DFT results

Crystal; Symmetry; System; Theory; Remark; Result; measured
Sc3Pd7; P-1; Co substituting for Pd (site 4 of 4), 1 in 21; GGA-PBEsol; -; "density of electronic states g(E) within roughly 0.4 eV on either side of the Fermi level 0.453 states/eV per atom; spin polarization near the Fermi level -23.16 %; net spin magnetic moment per cell 1.067 Bohr magnetons; maximum spin magnetic moment on a single atom 1.106 Bohr magnetons"; -
Rh2PtIn; P4/mmm; -; rMS-RPBEl; -; density of electronic states g(E) within roughly 0.4 eV on either side of the Fermi level 0.834 states/eV per atom; -
Fe₉Pt₂Ni; P4/mmm, #123; -; TM; -; "density of electronic states g(E) within roughly 0.4 eV on either side of the Fermi level 0.985 states/eV per atom; spin polarization near the Fermi level -49.08 %; maximum spin magnetic moment on a single atom 2.734 Bohr magnetons"; -
CaNi₃Si₂; P6/mmm, #191; Ge_Si, sublattice concentration 1/12; r²SCAN; -; density of electronic states g(E) within roughly 0.4 eV on either side of the Fermi level 0.535 states/eV per atom; -
Pt₂In₃; P-3m1, #164; Ir_Pt, sublattice concentration 1/12; HSE12s; -; density of electronic states g(E) within roughly 0.4 eV on either side of the Fermi level 0.212 states/eV per atom; -
Ti₂MoSi₂; P4/mbm, #127; neutral V_Mo, 40-site supercell; LDA; -; density of electronic states g(E) within roughly 0.4 eV on either side of the Fermi level 0.546 states/eV per atom; -
Ta₃NbS₈; Immm, #71; -; MS1; -; density of electronic states g(E) within roughly 0.4 eV on either side of the Fermi level 0.487 states/eV per atom; -
LaPd₄Zn; Cmmm, #65; neutral V_Pd (8-fold site), 36-site supercell; optPBE-vdW; -; density of electronic states g(E) within roughly 0.4 eV on either side of the Fermi level 0.374 states/eV per atom; -
TaNbCo; Fmmm, #69; -; r2SCAN+rVV10; -; density of electronic states g(E) within roughly 0.4 eV on either side of the Fermi level 0.893 states/eV per atom; -
YPd3Al2; P63/mmc; Zn substituting for Pd (4-fold site), 1 in 24; mBEEF; -; density of electronic states g(E) within roughly 0.4 eV on either side of the Fermi level 0.405 states/eV per atom; -
HfW₃C₄; P-1, #2; -; r2SCAN+SOC; -; density of electronic states g(E) within roughly 0.4 eV on either side of the Fermi level 0.338 states/eV per atom; -
L21 Co₂FeAl; -; -; rev-vdW-DF2; -; "density of electronic states g(E) within roughly 0.4 eV on either side of the Fermi level 0.504 states/eV per atom; spin polarization near the Fermi level -16.53 %; maximum spin magnetic moment on a single atom 2.678 Bohr magnetons"; CoFe0.5Al0.5 (Pm-3m): ordered moment 2.68 μB (film, 10 nm, for Fe, 300 K, XMCD sum rules)
Y₆In₂CO; Fm-3m, #225; S_O, sublattice concentration 1/4; r2SCAN+D3(BJ)-ATM; -; density of electronic states g(E) within roughly 0.4 eV on either side of the Fermi level 0.402 states/eV per atom; -
W2MoReS8; Imm2; neutral Mo interstitial, 24-atom cell; rVV10; doubtful: the cells may differ in a second way, such as a distortion that only some of them made, so their differences needn't come from the stated change; density of electronic states g(E) within roughly 0.4 eV on either side of the Fermi level 0.339 states/eV per atom; -
YPtAu₂; I-4m2, #119; neutral Ptᵢ, 36-site supercell; LDA; -; density of electronic states g(E) within roughly 0.4 eV on either side of the Fermi level 0.369 states/eV per atom; -
SrRhAuGa₂; Cmme, #67; Pd_Rh, sublattice concentration 1/6; r²SCAN; -; density of electronic states g(E) within roughly 0.4 eV on either side of the Fermi level 0.390 states/eV per atom; -